First-principles data

Q: What does PBE give for GeSi2O6 [C2/c]?
A: The average distance between Ge and its 6 nearest neighbours is 1.938 Å.

Measurements on SnSe (orthorhombic (GeS-type, Pnma)) find an electron affinity of 4.03 eV ((100) face, photoemission plus optical absorption).
Q: What does rVV10 give for a sheet of α-SnSe [Pnma] (1 layer)?
A: The electron affinity χ is 3.55 eV.